DFT results

crystal	space group	system	theory	remark	E_form [eV per atom]	measured
PtAl2	I4/mmm	-	RPA@r2SCAN	-	-0.7	PtAl2 (Fm-3m): formation enthalpy = -252 kJ/mol (quoted from the de Boer and Pretorius compilations)
Y3Ga2Al2N7	R3m	-	PET-OMat-S (machine-learned potential)	-	-1.0	-
V2Al	Cmcm	-	hybrid DFT (HSE06)	-	-0.2	-
Pb4SnS5	R-3m	-	vdW-DF2	doubtful: it includes the strain energy of another functional's geometry	-0.7	-
TaPt3	I4/mmm	-	DFT (r2SCAN)	-	-0.7	-
TaNbInC	P-3m1	-	OFR2	-	-0.5	-
Y4NO3	Pm-3m	-	hybrid DFT (HSE06)	-	-2.6	-
Ta3Co4Ge2Si2	Immm	-	MACE-MPA-0 (machine-learned potential)	-	-0.5	-
AlSH	P-6m2	-	PET-OMAD-S (machine-learned potential)	-	-0.3	-
SnGe3Te4	Pmmm	-	MACE-MPA-0 (machine-learned potential)	-	-0.1	-
BiTaS4	P2/m	-	r2SCAN+D3(BJ)+SOC	-	-0.8	-
YMn2B2	I4/mmm	-	DFT (PBEsol)	-	-0.4	-
ZnCu7	Fm-3m	-	hybrid DFT (HSE06)	doubtful: it includes the strain energy of another functional's geometry	0.0	-
Pb2Sn2Se3Te	P4mm	-	DFT (LDA)	doubtful: it includes the strain energy of another functional's geometry	-0.4	-
CoCuAs	P4/nmm	-	DFT (r2SCAN)	-	-0.1	-
Zn2Hg2Se3S	Pm	-	DFT (LDA)	doubtful: it includes the strain energy of another functional's geometry	-0.4	-
Cu3Te2	Cmcm	-	DFT (r2SCAN)	-	0.0	-
WAs	Cmcm	-	r2SCAN+SOC	-	0.2	-
CdHg2ZnS4	Ama2	-	optB88-vdW	doubtful: it includes the strain energy of another functional's geometry	-0.6	-
TiHf2TaSi4	Pmmm	-	optB88-vdW	doubtful: it includes the strain energy of another functional's geometry	-0.3	-
AgCu2	Cmcm	-	DFT (r2SCAN)	-	0.1	-
ScFeSb	P6_3mc	FM	DFT (PBEsol)	-	-0.5	-
Ag4Mg5Tl	P4/mmm	-	DFT (r2SCAN)	-	-0.2	-
FrCsPtH2	P4/mmm	-	hybrid DFT (HSE06)	-	-0.3	-